| Formula | Space group | System | Method | Calculated lowest direct bandgap [eV] | experiment |
|---|---|---|---|---|---|
| orthorhombic Ga₃NAsSb(100) surface | Imm2 | slab thickness = 5.6 Å | hybrid DFT (HSE06) | 0.475 | - |
| rhombohedral Ga₃AlP₃Sb(112̄0) surface | R3m | slab thickness = 6.0 Å | PBEsol+D3(BJ) | 0.248 | - |
| trigonal RbLiSnCl₆(112̄0) surface | P312 | slab thickness = 9.7 Å | DFT (PBEsol) | 1.361 | - |
| trigonal InGa₃P₃Sb | P3m1 | - | HISS+SOC | 0.281 | - |
| orthorhombic Rb₂TlBr₃(001) surface | Immm | slab thickness = 7.2 Å | DFT (PBEsol) | 3.393 | - |
| HgZn2O3 | Fdd2 | (010) surface, 10.2 Å film | hybrid DFT (HSE06) | 1.780 | - |
| triclinic Rb₂AgPS₄ | P1̄ | - | mBEEF | 2.990 | band gap = 2.6 eV (298 K, diffuse reflectance) |
| ScCuOS | P4/nmm | - | DFT-LDA | 1.615 | - |